bismuth cobaltate (BiCoO3) (space group Pnma); CHGNet 0.3.0 (machine-learned potential) (remark: doubtful: it relaxed to a cell whose proportions differ from the given one's by over 8%); volume per atom 12.1 Å³ per atom
Cs3I5Rb2 (space group C2/m); PET-MAD-S 1.6 (machine-learned potential); volume per atom 55.2 Å³ per atom
beta-uranium disilicide (space group P6/mmm); SevenNet-0 (machine-learned potential); volume per atom 17.8 Å³ per atom; vs experiment: volume 20.08 Å³/atom (diffraction)
Br6CsMn2Rb (space group P-6m2); HSE06 hybrid DFT (remark: not the ground state); volume per atom 33.8 Å³ per atom
Ag2Al2Co (space group R3m); r2SCAN meta-GGA; volume per atom 15.2 Å³ per atom
Ag2GeTe3 (space group Imm2); SevenNet-0 (machine-learned potential); volume per atom 32.4 Å³ per atom
CoCu2Pt2 (space group R-3m); EAM (force field); volume per atom 12.7 Å³ per atom
cadmium monosulfide (CdS) (space group Cmc21); MACE-MPA-0 (machine-learned potential); volume per atom 26.3 Å³ per atom; vs experiment: CdS (F-43m): volume 24.81 Å³/atom (diffraction)
GaNSr (space group P4/nmm); DFT (PBEsol); volume per atom 18.2 Å³ per atom
CaO6Sr2Ta (space group C2/m); DFT (PBEsol); volume per atom 14.2 Å³ per atom
HfLiAu3Hg (space group Cm); MACE-MPA-0 (machine-learned potential); volume per atom 18.6 Å³ per atom
CoNi2V3 (space group P4/mmm); r2SCAN meta-GGA; volume per atom 11.5 Å³ per atom
Cl5Cs2Tl (space group I4mm); PET-OMAD-S+D3(BJ) (machine-learned potential); volume per atom 33.0 Å³ per atom; vs experiment: Cl5Cs2Tl (Pnma): volume 32.49 Å³/atom (diffraction)
Cd2S3Se2Zn3 (space group Immm); MACE-MPA-0 (machine-learned potential); volume per atom 19.4 Å³ per atom
Al5TaTi4 (space group P4/mmm); MACE-MPA-0 (machine-learned potential); volume per atom 16.3 Å³ per atom
As2CaO8Zr (space group C2/m); BEEF-vdW; volume per atom 14.9 Å³ per atom
CoIrZn6 (space group Pmm2); DFT (PBEsol); volume per atom 12.9 Å³ per atom
BBaN3Sr2 (space group P4/mmm); vdW-DF3-opt1; volume per atom 18.7 Å³ per atom
GaAlPAs (space group Cm); PET-OMAD-S (machine-learned potential); volume per atom 21.5 Å³ per atom
LiFeHfTiO6 (space group R3); DFT (PBEsol); volume per atom 10.6 Å³ per atom
SrMnIrP2 (space group I-4m2); MACE-MPA-0 (machine-learned potential); volume per atom 18.1 Å³ per atom
Zr2HfTaC2N2 (space group C2/m); PET-MAD-S 1.6 (machine-learned potential); volume per atom 12.1 Å³ per atom
SSnY2 (space group I41/amd); vdW-DF2; volume per atom 27.7 Å³ per atom
CsRbPdSe2 (space group Imm2); r2SCAN meta-GGA; volume per atom 31.3 Å³ per atom
Hf3Sb4Ta (space group R3); HISS; volume per atom 21.1 Å³ per atom
cadmium hafnate (CdHfO3) (space group R-3); r2SCAN meta-GGA; volume per atom 13.1 Å³ per atom
C4Hf2MoN4Ta2Zr3 (space group C2/m); r2SCAN meta-GGA; volume per atom 11.7 Å³ per atom
Au3KLiNaP2 (space group R3m); DFT (PBEsol); volume per atom 21.7 Å³ per atom
BaCa2OSb2Sr (space group Imm2); r2SCAN meta-GGA; volume per atom 30.0 Å³ per atom
Al4AsInSb4 (space group Imm2); PET-OMat-S (machine-learned potential); volume per atom 30.0 Å³ per atom
Bi2SSb2Te5 (space group P2/m); r²SCAN+D3(BJ); volume per atom 32.3 Å³ per atom
O7Sb2Si2 (space group C2/m); TPSS; volume per atom 13.5 Å³ per atom